Calculated properties

Q: What does r²SCAN give for SbVTe4 (space group P-6m2)?
A: The total magnetic moment per atom is 0.18 μB per atom.

Task: estimate the r²SCAN result for Pt2NiCu (space group P-6m2).
Answer: total magnetic moment per atom 0.28 μB per atom

Q: What does PBEsol give for CoCu3 (space group Cmmm) (+2% uniaxial strain along [100])?
A: The total magnetic moment per atom is 0.33 μB per atom.

Task: estimate the PBE result for cubic Sc2FeAlO6 (space group Fm-3m).
Answer: total magnetic moment per atom 0.10 μB per atom

Task: estimate the PBE result for hexagonal NbMnSi (space group P-62m).
Answer: total magnetic moment per atom 0.23 μB per atom

Q: What does PBE give for hexagonal ReWS4 (space group P-6m2) (keeping the TaWS4 lattice)?
A: The total magnetic moment per atom is 0.08 μB per atom.

Task: estimate the PBEsol result for an isolated sheet of VS2 (keeping the WS2 lattice).
Answer: total magnetic moment per atom 0.27 μB per atom

Q: What does PBE give for TiTaO4 (space group I-4m2) (+1.5% uniaxial strain along [100])?
A: The total magnetic moment per atom is 0.13 μB per atom.

In experiments on unstrained NiFe (alloy, Fm-3m), the saturation moment per atom is 1.64 μB (magnetic induction).
Task: estimate the PBEsol result for rhombohedral NiFe (space group R-3m) (+0.5% isotropic strain within the (0001) plane).
Answer: total magnetic moment per atom 1.55 μB per atom

In the lab, LaCo2P2 (I4/mmm) shows a net moment of 0.184 μB/atom (at 2 K, from Arrott plots of the magnetisation, on a single crystal).
Q: What does r²SCAN give for ThCr2Si2-type LaCo2P2 (antiferromagnetic order between adjacent (100) planes)?
A: The total magnetic moment per atom is 0.00 μB per atom.

Q: What does HSEsol give for hexagonal La2MoN2O2 (space group P-6m2) (2.5 GPa)?
A: The total magnetic moment per atom is 0.22 μB per atom.

Task: estimate the r²SCAN result for monoclinic V2PAsS6 (space group Cm).
Answer: total magnetic moment per atom 0.40 μB per atom

Q: What does PBE+U give for tetragonal Li2MnF6 (space group P42/mnm)?
A: The total magnetic moment per atom is 0.33 μB per atom.

Q: What does r²SCAN give for La2MnIrO6 double perovskite?
A: The total magnetic moment per atom is 0.40 μB per atom.

Q: What does WC give for tetragonal ZrTaCoSi2 (space group I-4m2) (-3% isotropic strain within the (001) plane)?
A: The total magnetic moment per atom is 0.33 μB per atom.

Task: estimate the LAK result for BaRuO2Se (space group P4/mmm) (at 15 GPa) (remark: doubtful).
Answer: total magnetic moment per atom 0.49 μB per atom

Q: What does PBEsol give for MnTiO3 (space group Imma) (remark: not the ground state)?
A: The total magnetic moment per atom is 1.00 μB per atom.

Q: What does PBE give for tetragonal Mn2AuZn (space group P4/mmm) (uniaxial ε_[001] = -2.25%, ε_⊥ = 0)?
A: The total magnetic moment per atom is 0.00 μB per atom.

Task: estimate the PBE result for an isolated sheet of CrTe2 (+4% in-plane uniaxial strain perpendicular to the shortest lattice vector, other dimensions fixed).
Answer: total magnetic moment per atom 0.80 μB per atom

Task: estimate the PBE result for orthorhombic Co3Pd (space group Imm2) (FM spin arrangement).
Answer: total magnetic moment per atom 1.41 μB per atom

Task: estimate the r²SCAN result for tetragonal RuCoNi (space group I4mm).
Answer: total magnetic moment per atom 1.05 μB per atom

Task: estimate the PBEsol result for tetragonal SrCaRu2O6 (space group P4/mmm) (4 GPa) (remark: doubtful).
Answer: total magnetic moment per atom 0.33 μB per atom

Task: estimate the PBE result for Ta2CoB2 (space group P4/mbm).
Answer: total magnetic moment per atom 0.00 μB per atom

Q: What does HSE03 give for rhombohedral CrRbO2 (space group R-3m) (10 GPa)?
A: The total magnetic moment per atom is 0.75 μB per atom.

Task: estimate the SCAN result for Bi2FeAlO6 (space group R3) (+6.75% shear strain between [1-100] and [0001]).
Answer: total magnetic moment per atom 0.50 μB per atom

Task: estimate the PBE result for cubic VNiSi (space group F-43m) (keeping the TaNiSi lattice).
Answer: total magnetic moment per atom 0.33 μB per atom

Task: estimate the LDA result for MoFeCo2P2 (space group P-62m) (+3% uniaxial strain along [0001]).
Answer: total magnetic moment per atom 0.38 μB per atom

Experimentally, NiPt (disordered, Fm-3m) has a saturation moment per atom of 0.25 μB (disordered, vibrating sample magnetometer).
Task: estimate the LDA result for L10 NiPt (space group P4/mmm) (antiferromagnetic order between adjacent (001) planes).
Answer: total magnetic moment per atom 0.00 μB per atom

Task: estimate the PBE result for orthorhombic TbNi4Si (space group Cmmm).
Answer: total magnetic moment per atom 1.02 μB per atom

Q: What does mBJ give for monoclinic CdMnS2 (space group Cm)?
A: The total magnetic moment per atom is 0.00 μB per atom.

Task: estimate the PBEsol result for tetragonal Sr2FeOsO6 (space group P4/mmm) (P4/mmm site ordering, fraction of unlike pairs = 33%) (remark: doubtful).
Answer: total magnetic moment per atom 0.48 μB per atom

Q: What does PBE give for CoRhNi2Cu2 (space group Pmm2)?
A: The total magnetic moment per atom is 0.59 μB per atom.